First-principles data

r2SCAN predicts that rhombohedral CuCd2Zn3O6 (R3) has a magnetic moment per atom of 0.08 μB/atom.
HSE06 predicts that tetragonal TiCuSi2 (P4/nmm) has a calculated band gap Eg of 0.00 eV.
HSE06+D3(BJ) gives Nb8Te3S (I4mm) a V/N of 18.9 Å³ per atom.
MS2 predicts that hexagonal Ti6InSi (P-6m2) has a calculated band gap Eg of 0.00 eV.
r2SCAN predicts that Ba3Sc2Cu2O5S2 (I4/mmm) has an ε(0) of 22.0.
r2SCAN gives cubic Zr6SnSi (Pm-3) a crystal density of 6.784 g/cc, an average nearest-neighbor distance ⟨dNN⟩ of 2.811 Å, an a-axis lattice constant of 5.539 Å, an average distance d_avg from Si to the 12 nearest atoms of 3.084 Å and an average distance d_avg from Sn to the 12 nearest atoms of 3.108 Å.
r2SCAN gives tetragonal Rb2TeCl4I2 (I4/mmm) (at 4.5 GPa) (remark: without LO-TO splitting) a highest Γ-point phonon frequency of 299 cm^-1.
HSE06 predicts that La4NiAl3 (Pmm2) has a lowest zone-centre optic mode frequency (negative when imaginary) of -34.68 cm^-1.
r2SCAN+rVV10 predicts that MnP-type nickel germanide (+1.5% uniaxial strain along [010]) has a V/N of 13.2 Å³ per atom. Measurements on unstrained NiGe (Pnma) find a volume of 13.40 Å³/atom (diffraction).
HSE06 predicts that orthorhombic Y2AlSi2 (Immm) (+1% biaxial strain in the (001) plane, other dimensions held) has a calculated band gap Eg of 0.00 eV.
r2SCAN+D3(BJ) gives triclinic Ag2LiAsTeSe3 (P1) (remark: doubtful: it includes the strain energy of another functional's geometry) an E_mix (ref. Ag2LiAsSe4 and Ag2LiAsTe4, both I-4) of -3.044 meV/atom.
MACE-MPA-0 (machine-learned potential) predicts that orthorhombic CoCuIn2 (Imm2) (remark: without LO-TO splitting) has a highest Γ-point phonon frequency of 236 cm^-1.
HSEsol predicts that tetragonal NbCu3 (I4/mmm) has a calculated band gap Eg of 0.00 eV.
r2SCAN+rVV10 predicts that MnP-type nickel monosilicide (Pnma) has a density of states N(E) averaged over approximately EF ± 0.2 eV of 0.254 states/eV per atom.
r2SCAN+rVV10 predicts that tetragonal WRh2Cu (I4/mmm) has an E_form of -0.16 eV/atom.
GW (G0W0 from r2SCAN) predicts that trigonal RbRhTe2 (P-3m1) has a calculated band gap Eg of 1.32 eV.
PET-OMat-S (machine-learned potential) gives tetragonal Nb2RhNiCu2Al2 (P-4m2) a bulk modulus K of 171 GPa.
HSE06 gives monoclinic LaScTa2O8 (C2) (-2% biaxial strain in the (100) plane) a calculated Eg^dir of 5.423 eV.
r2SCAN predicts that cubic CdThF6 (Fm-3m) (on the lattice of CaThF6) has a calculated Eg^dir of 6.913 eV.
r2SCAN predicts that monoclinic Ba5Sr3Au4 (Cm) has an average distance d_avg from Ba to the 3 nearest atoms of 3.236 Å and an average distance d_avg from Sr to the 3 nearest atoms of 3.168 Å.
HSE06 gives monoclinic YIn4GaN6 (C2/m) a calculated band gap Eg of 1.13 eV.
PET-MAD-S 1.6 (machine-learned potential) predicts that KLaF4 (P4/mmm) has a Tr(κL)/3 at 300 K of 4.972 W/m-K, a κL (⊥ c, 300 K) of 6.172 W/m-K, a c-axis lattice thermal conductivity at 300 K of 2.572 W/m-K and a Tr(κL)/3 at 300 K with zero isotopic mass variance of 4.977 W/m-K.
N12 predicts that trigonal Rb3BrI2 (P-3m1) has an ε(0) of 6.4.
r2SCAN predicts that tetragonal MgCd2S3 (I-4m2) (+1.5% uniaxial strain along [001]) has a V/N of 24.5 Å³ per atom.